SnS₂, atomically thin sheet | DFT-LDA | electron affinity: 5.41 eV
monoclinic Ir₂MnLa₂ in No. 12 | r2SCAN meta-GGA | density of states within about 0.4 eV of the Fermi level: 0.669 states/eV per atom | largest spin moment on one atom: 3.643 μB
TiIr7 in Fm-3m | MS2 (remark: doubtful: it includes the strain energy of another functional's geometry) | formation energy: -0.36 eV per atom
hexagonal Ti₃N in No. 182 | GFN1-xTB (tight binding) (remark: without LO-TO splitting) | highest zone-center phonon: 348 cm⁻¹
trigonal HgCd₂Mg₃Se₆ in No. 156, under 2 GPa | HSE06 hybrid DFT | lattice constant a: 4.241 Å | lattice constant c: 20.60 Å | density: 5.033 g/cm³ | mean distance to the nearest neighbour: 2.574 Å | shortest distance from Cd to its first shell of neighbours: 2.615 Å | longest distance from Cd to its first shell of neighbours: 2.634 Å
monoclinic CuAg₄Co₃ in No. 10, +1.5% biaxial strain parallel to (001) | DFT (PBEsol) | lattice constant a: 4.805 Å | lattice constant b: 2.689 Å | lattice constant c: 8.711 Å | density: 9.932 g/cm³ | mean distance to the nearest neighbour: 2.569 Å | shortest distance from Co to its first shell of neighbours: 2.452 Å
tetragonal Ni₇Fe₂Mn₅ in No. 123 | mBEEF | magnetic moment: 2.25 μB per atom
rhombohedral Bi₂FeSrO₆ in No. 146, ++− spin pattern | DFT (PBEsol) | largest spin moment on one atom: 3.731 μB | energy relative to the parallel start: 4.452 meV per Fe atom
orthorhombic NbZr₂B₄ in No. 71 | r2SCAN meta-GGA | volume: 11.6 Å³ per atom
trigonal Ag₂CaSe₂ in No. 164 | PBEsol+D3(BJ) (remark: doubtful: it includes the strain energy of another functional's geometry) | formation energy: -0.79 eV per atom
Mn2Ag3 in I4/mmm | r2SCAN meta-GGA (remark: not the ground state) | density of states within about 0.2 eV of the Fermi level: 0.415 states/eV per atom | spin polarisation near the Fermi level: -30.42 % | largest spin moment on one atom: 4.183 μB
cubic AlCs₃F₆ in No. 225 | SCAN+rVV10 | formation energy: -3.48 eV per atom
trigonal Pt₃VSe₆Te₂ in No. 156, ε_[112̄0] = +2%, uniaxial | DFT-LDA (remark: doubtful: the cells may differ in a second way, such as a distortion that only some of them made, so their differences needn't come from the stated change) | density of states within about 0.4 eV of the Fermi level: 0.467 states/eV per atom
tetragonal ZnFeTa₄ in No. 123 | r2SCAN meta-GGA | density of states within about 0.2 eV of the Fermi level: 0.871 states/eV per atom
KLaHf2O6 in P4/mmm | MACE-MPA-0 (machine-learned potential) | shear modulus (Hill average): 89.50 GPa | Young's modulus (Hill average): 228.9 GPa | elastic constant C11: 311.1 GPa | elastic constant C12: 84.90 GPa | elastic constant C13: 105.3 GPa | elastic constant C33: 342.9 GPa
orthorhombic CoIr₂Y₂ in No. 71, under 15 GPa | DFT (PBEsol) | lattice constant a: 3.999 Å | lattice constant b: 5.339 Å | lattice constant c: 8.040 Å | density: 12.02 g/cm³ | mean distance to the nearest neighbour: 2.561 Å
Cu2CdSnTe4 in Aem2 | rev-vdW-DF2 (remark: doubtful: it includes the strain energy of another functional's geometry) | energy relative to the I-42m order: 39.60 meV/atom
monoclinic Zr₃PbBa₂O₉ in No. 5 | DFT-LDA | calculated band gap: 3.20 eV
hexagonal CrTi₂N in No. 194 | r2SCAN meta-GGA | magnetic moment: 0.58 μB per atom
rhombohedral TiPbO₃ in No. 161 | TASK | median energy of the optical transitions: 7.131 eV
orthorhombic MoV₃C₄ in No. 74 | N12 | density of states within about 0.4 eV of the Fermi level: 0.612 states/eV per atom
hexagonal Ag₃Ni in No. 194 | SevenNet-l3i5 (machine-learned potential) | formation energy: 0.18 eV per atom
rhombohedral SnCaS₂ in No. 166 | HSE06 hybrid DFT | calculated band gap: 1.82 eV
tetragonal MoBaO₄ in No. 141 | r2SCAN+rVV10 | electron effective mass: 1.08 electron masses
trigonal TcRb₂F₆ in No. 164 | r2SCAN meta-GGA | volume: 16.1 Å³ per atom; vs measured: volume 16.21 Å³/atom (200 K, diffraction)
Fe6C3N2 in R-3m, on the lattice of Al6C3N2 | r2SCAN meta-GGA | density of states within about 0.4 eV of the Fermi level: 0.714 states/eV per atom | spin polarisation near the Fermi level: -26.32 % | shear modulus (Hill average): 46.23 GPa | Young's modulus (Hill average): 120.8 GPa | elastic constant C11: 168.4 GPa | elastic constant C12: 80.92 GPa
orthorhombic Co₂Mo₃Fe₉ in No. 38 | r2SCAN meta-GGA (remark: doubtful) | lattice constant a: 4.137 Å | lattice constant b: 4.137 Å | lattice constant c: 20.34 Å | density: 8.667 g/cm³ | mean distance to the nearest neighbour: 2.510 Å | shortest distance from Mo to its first shell of neighbours: 2.518 Å
Ti5Te8 in C2/m | MACE-MPA-0 (machine-learned potential) | volume: 26.2 Å³ per atom
y-Y₂Si₂O₇ | DFT (PBEsol) | electron effective mass: 0.47 electron masses
tetragonal Ag₈Ta in No. 139 | r2SCAN meta-GGA | density of states within about 0.2 eV of the Fermi level: 0.383 states/eV per atom
GaAl4P4As in R3m | DFT-LDA | electron effective mass: 0.32 electron masses
orthorhombic NbAs in No. 63 | SevenNet-0 (machine-learned potential) | bulk modulus: 157 GPa; vs measured: NbAs (tetragonal, I41md): bulk modulus 180 GPa (high-pressure XRD)